First-principles data

hexagonal In$_2$TeSe [P6$_3$mc]
functional: MACE-MPA-0+D3(BJ) (machine-learned potential)
bulk modulus: 25 GPa

rock-salt columbium carbide [Fm$\bar{3}$m]
functional: PET-OMat-S (machine-learned potential)
bulk modulus: 284 GPa
measured: bulk modulus = 296 GPa

tetragonal NiCoFe [I4mm]
functional: PET-OMat-S (machine-learned potential)
bulk modulus: 171 GPa
measured: NiCoFe (alloy, Fm-3m): bulk modulus = 177 GPa (from single-crystal sound velocities)

monoclinic InCsTe$_3$ [P2$_1$/c]
functional: PET-OMat-S (machine-learned potential)
bulk modulus: 6 GPa

monoclinic AlGa$_7$SbP$_2$As$_5$ [Pm]
functional: GFN1-xTB (tight binding)
bulk modulus: 60 GPa

orthorhombic Al$_2$Ga$_3$P$_4$As [Imm2]
functional: GGA-PBE
bulk modulus: 76 GPa

Ca4Hf3ZrS12 [Pm]
functional: MACE-MPA-0 (machine-learned potential)
bulk modulus: 54 GPa

InGa3SbAs3 [Amm2]
functional: GGA-PBE
bulk modulus: 52 GPa

monoclinic SnZnNa$_2$O$_4$ [C2/m]
functional: SevenNet-0 (machine-learned potential)
bulk modulus: 103 GPa

InScZnO4 [R3m]
functional: GGA-PBEsol
bulk modulus: 161 GPa

orthorhombic AlHf$_3$C [Cmcm]
functional: PET-MAD-S 1.6 (machine-learned potential)
bulk modulus: 126 GPa

rock-salt aluminium nitride
functional: r²SCAN
bulk modulus: 279 GPa
measured: bulk modulus = 221 GPa (rocksalt)

trigonal WHfCN [P3m1]
functional: SevenNet-0 (machine-learned potential)
bulk modulus: 348 GPa

MgZnSe2 [P63mc]
functional: PET-OMat-S (machine-learned potential)
bulk modulus: 49 GPa

cubic PbSn$_3$Te$_4$ [Pm$\bar{3}$m]
functional: SevenNet-l3i5 (machine-learned potential)
bulk modulus: 38 GPa

monoclinic Ti$_4$N$_4$SO [Cm]
functional: GGA-PBE
bulk modulus: 68 GPa

monoclinic Al$_2$Y$_5$LaO$_{12}$ [Cm]
functional: SevenNet-0 (machine-learned potential)
bulk modulus: 130 GPa

monoclinic Hg$_2$MgCdSTe$_3$ [Pm]
functional: GGA-PBE
bulk modulus: 37 GPa

Sc2Ge2S5 [P-3m1]
functional: rVV10
bulk modulus: 46 GPa

In6Ga6P9Sb2As [Pm]
functional: PET-OMat-S (machine-learned potential)
bulk modulus: 58 GPa

Si3Ge [P-4m2]
functional: GGA-PBEsol
bulk modulus: 87 GPa

monoclinic Al$_5$Pt$_2$Ni$_2$Ir [Cm]
functional: MACE-MPA-0 (machine-learned potential)
bulk modulus: 152 GPa

monoclinic AlGaNi$_4$Re$_2$ [C2/m]
functional: PET-OMat-S (machine-learned potential)
bulk modulus: 209 GPa

monoclinic Ga$_2$In$_2$As$_3$N [Pm]
functional: PET-MAD-S 1.6 (machine-learned potential)
bulk modulus: 71 GPa